Computed values

Calculations on Au7CuAl2 (space group I4/mmm) with DFT-PBEsol yield a DOS within ~0.4 eV of EF of 0.316 states/eV per atom.
Calculations on Lu replacing U (LuU) in UAu₂Al₂ (space group No. 67) (substituted fraction x = 1/6) with DFT-PBEsol (remark: not the ground state) yield a DOS within ~0.4 eV of EF of 1.462 states/eV per atom, a spin polarisation in the vicinity of the Fermi level of 63.85 %, a net μ_spin per cell of 12.09 μ_B and a highest spin magnetic moment among all atomic sites of 2.220 μ_B.
Calculations on the (1 1 1) facet of VCr (space group No. 227) (thickness t = 10.0 Å) with DFT-HSE06 yield a calculated Eg of 0.00 eV.
With DFT (LDA), we obtain for a neutral vanadium-on-Zr antisite defect in ZrVMn₄ (space group No. 216) (cell size N_atoms = 24) a DOS within ~0.4 eV of EF of 1.713 states/eV per atom, a spin polarisation in the vicinity of the Fermi level of 8.62 %, a net μ_spin per cell of 8.035 μ_B and a highest spin magnetic moment among all atomic sites of 0.839 μ_B.
With PET-OMat-S (machine-learned potential), we obtain for Cu₄Ni₂InSn (space group No. 74) a cell volume per atom of 13.8 Å3/atom.
Calculations on Na replacing Ca (NaCa) in Ca₂PdAu (space group No. 123) (substituted fraction x = 1/16) with DFT-r2SCAN yield an a-axis lattice constant of 3.567 Å, a unit cell dimension c of 7.035 Å, an average of the 14 shortest interatomic distances from the doping site of 3.281 Å and a relative variation of the volume per atom of -0.496 %.
Calculations on the (001) surface of Ti2Co7 (space group Fmmm) (5.8 Å film) with PBEsol+DMFT yield a largest screened d-shell local moment in the paramagnetic phase of 0.755 μ_B, an instantaneous d-shell moment (maximum over sites) of 1.636 μ_B and a ratio of the quasiparticle effective mass to the band mass of 2.026.
With GW (G0W0@r2SCAN), we obtain for Au replacing Y (Au_Y) in zircon-type YVO₄ (substituted fraction x = 1/6) a calculated largest eigenvalue gap in the neighborhood of the Fermi level of 2.435 eV and a calculated E_gap (HOMO-LUMO) of 2.160 eV. Experiment gives undoped YVO4 (zircon, I41/amd) a band gap of 3.8 eV (single crystal, optical absorption and reflectance).
Calculations on Ba₄Sn₃Ge₉ (space group No. 8) with DFT-r2SCAN yield a mean bond length at the Ge site for 5-fold coordination of 2.847 Å and a mean bond length at the Sn site for 5-fold coordination of 2.920 Å.
With DFT-HSE06, we obtain for the (1 0 0) facet of Zr₃Ta₂C₅ (space group No. 12) (thickness t = 9.3 Å) a calculated Eg of 0.00 eV.
Calculations on ScSb₃Se₄Te₂ (space group No. 8) with PET-OMat-S+D3(BJ) (machine-learned potential) (remark: without LO-TO splitting) yield an ω_max(Γ) of 229 cm⁻¹.
With PET-OMat-S (machine-learned potential), we obtain for V3Sn5Ge (space group C2) an incompressibility of 91 GPa.
Calculations on Ti replacing Zr (TiZr) in Zr₂Ta₂WC₅ (space group No. 12) (substituted fraction x = 1/6) with DFT-r2SCAN yield a DOS within ~0.4 eV of EF of 0.270 states/eV per atom.
Calculations on the (100) surface of ZrPd2Cu (space group I4/mmm) (3.9 Å film) with DFT-PBEsol yield a surface energy per unit area of 2.12 J m-2.
With DFT-r2SCAN, we obtain for a (101)-oriented film of Ca₅Ag₄Zn (approximately 7 Å thick, {510} in cubic notation, with lithium replacing the outermost silver) a work function Φ of 2.80 eV.
With OFR2, we obtain for Cd replacing Al (CdAl) in Ti₃AlB₄ (space group No. 47) (substituted fraction x = 1/4) a DOS within ~0.4 eV of EF of 0.373 states/eV per atom.